Computed values

[DFT (r2SCAN)] NbVReMoB₄ (space group Amm2), biaxial ε∥ = +0.5%, (100) plane: cell volume per atom = 10.2 Å3/atom
[DFT (r2SCAN)] CuCdAlO₃ (space group Cm): cell volume per atom = 12.4 Å3/atom
[DFT (r2SCAN)] La6GdSe8 (space group Fm-3m): cell volume per atom = 29.9 Å3/atom
[hybrid DFT (HSE06)] PuSn₂ (space group Cmmm) (remark: doubtful: it relaxed to a cell whose proportions differ from the given one's by over 8%): cell volume per atom = 27.2 Å3/atom
[DFT (r2SCAN)] Ba₄CdO₅ (space group I4/m): cell volume per atom = 19.5 Å3/atom
[hybrid DFT (HSE06)] Sr3SnSe (space group Pm-3m): cell volume per atom = 38.9 Å3/atom
[hybrid DFT (HSE06)] gadolinium pyrosilicate (space group C2/m): cell volume per atom = 13.5 Å3/atom; vs measured: Gd2Si2O7 (P-1): volume = 12.29 Å³/atom (diffraction)
[PET-MAD-S 1.6 (machine-learned potential)] Cu2Au3Ge (space group Cmmm) (remark: doubtful: it relaxed to a cell whose proportions differ from the given one's by over 8%): cell volume per atom = 15.5 Å3/atom
[DFT (r2SCAN)] Nb₂Ir₂In (space group P4/mbm): cell volume per atom = 17.5 Å3/atom
[PET-OMat-S (machine-learned potential)] MoCo₃Pt₄ (space group I4/mmm): cell volume per atom = 13.9 Å3/atom
[DFT (PBEsol)] KLaAs (space group Imm2): cell volume per atom = 30.3 Å3/atom
[PET-OMat-S (machine-learned potential)] LaNiSb (space group P6₃/mmc): cell volume per atom = 23.8 Å3/atom